Compound  Space group  Case  Functional  Result  measured
Fe4CoCuNi2  P4/mmm, No. 123  1 + 1 superlattice  MACE-MPA-0 (machine-learned potential)  heat of formation 0.03 eV per atom  -
GdScO3 (gadolinium scandium oxide)  P3m1, No. 156  1 + 1 superlattice  r²SCAN  electron effective mass m* 1.02 m_e  -
Si3GeSn2  Cm, No. 8  -  GGA-PBEsol  heat of formation 0.10 eV per atom  -
TiCo2Al  P4/mmm  -  DFT-LDA  DOS near EF (about ±0.4 eV) 0.787 states/eV per atom; maximum local spin moment 0.000 μB  TiCo2Al (Fm-3m): ordered moment = 0.35 μB (for Co)
PdIrCo2Si4  Pm, No. 6  1 + 1 superlattice  GGA-PBE  heat of formation -0.58 eV per atom  -
HfTiTa2Nb2C6  P3m1, No. 156  1 + 1 superlattice  GGA-PBE  DOS near EF (about ±0.4 eV) 0.303 states/eV per atom  -
SbTaC2  P63mc, No. 186  -  PBE+D3(BJ)  atomic volume 17.7 Å3/atom  -
YNiO3 (yttrium nickelate)  P63/mmc, No. 194  -  DFT-LDA  heat of formation -2.43 eV per atom  -